DFT results

SnSiO4 (C222_1), (001) in-plane biaxial strain of +2%; PET-MAD-S 1.6 (machine-learned potential); atomic volume: 16.8 Å3/atom
Ga3AlO6 (Cm), (100) in-plane biaxial strain of +0.5%; MACE-MPA-0 (machine-learned potential); atomic volume: 10.6 Å3/atom
CaCNSb (R3m), 1 GPa; MACE-MPA-0 (machine-learned potential); atomic volume: 21.3 Å3/atom
AuSbS2 (C2/m), 0.5 GPa; PET-MAD-S 1.6 (machine-learned potential); atomic volume: 21.3 Å3/atom
GaYN2 (P3m1); PBEsol; atomic volume: 14.6 Å3/atom
SrSe2 (I4/mmm); LDA; atomic volume: 27.0 Å3/atom
B2 MnNi (Pm-3m); PBE; atomic volume: 12.5 Å3/atom [experiment: volume 13.23 Å³/atom (diffraction)]
hexagonal silver oxide, +1% strain applied along the [11-20] axis; PBEsol; atomic volume: 13.9 Å3/atom [experiment: unstrained Ag2O (Pn-3m): volume 17.98 Å³/atom (diffraction)]
B1 cadmium telluride, (001) in-plane biaxial strain of -3%; MACE-MPA-0 (machine-learned potential); atomic volume: 28.0 Å3/atom [experiment: unstrained CdTe (F-43m): volume 34.01 Å³/atom (diffraction)]
AuSn2Sb2 (C2/c); PBEsol; atomic volume: 25.1 Å3/atom
alpha-cesium chloride; PBEsol; atomic volume: 33.7 Å3/atom [experiment: volume 35.04 Å³/atom (diffraction)]
M'-type lutetium tantalate, 5 GPa; PBE; atomic volume: 11.9 Å3/atom [experiment: LuTaO4 (P2/c) at ambient pressure: volume 11.92 Å³/atom (diffraction)]
graphite (carbon) (P6_3/mmc); r²SCAN+rVV10; atomic volume: 8.7 Å3/atom [experiment: volume 8.82 Å³/atom (diffraction)]
La2AlRuO6 (R-3); SevenNet-0 (machine-learned potential); atomic volume: 12.0 Å3/atom
lithium aluminum disulfide (LiAlS2) (P3m1); r²SCAN+D3(BJ); atomic volume: 19.4 Å3/atom
Mn4InO8 (P6_3mc); PBE+U; atomic volume: 11.7 Å3/atom
W2Se3Te (P3m1); rev-vdW-DF2; atomic volume: 21.7 Å3/atom
In5GaNAs5 (Cm); PBEsol; atomic volume: 24.7 Å3/atom
Sn2PbSi5 (Cmm2); GFN1-xTB (tight binding); atomic volume: 25.6 Å3/atom
PZT 50/50 (Pb2ZrTiO6) (I4mm); SevenNet-l3i5 (machine-learned potential); atomic volume: 14.2 Å3/atom
WMo6C7 (P-6m2), (11-20) in-plane biaxial strain of +1.6%; PBEsol; atomic volume: 10.4 Å3/atom
LiScN2Br2 (P2_1/c); PBEsol; atomic volume: 22.5 Å3/atom
Bi2CoAlO6 (R3); r²SCAN; atomic volume: 11.0 Å3/atom
hafnium disulfide (HfS2) (P6_3/mmc); PBE+D3(BJ); atomic volume: 21.4 Å3/atom
GeSi3C3Sn (P3m1); r²SCAN; atomic volume: 14.1 Å3/atom
Ba2ZrSnO6 (P4/mmm), 12 GPa; CHGNet 0.3.0 (machine-learned potential); atomic volume: 14.0 Å3/atom
InAlSb2 (R3m); SevenNet-l3i5 (machine-learned potential); atomic volume: 33.2 Å3/atom
SnBiSbS4 (I-4m2); PET-OMAD-S (machine-learned potential); atomic volume: 24.5 Å3/atom
Ag3Cu3Sn2 (Pmm2), -0.75% biaxial strain in the (100) plane; PBEsol; atomic volume: 16.2 Å3/atom
NaAg4Sb2 (R-3m); PBE; atomic volume: 23.3 Å3/atom
CuBr (Pa-3), at 6 GPa; PBE; atomic volume: 19.3 Å3/atom [experiment: CuBr (F-43m) at ambient pressure: volume 23.03 Å³/atom (diffraction)]
HfIr2 (Fd-3m); optB88-vdW; atomic volume: 16.9 Å3/atom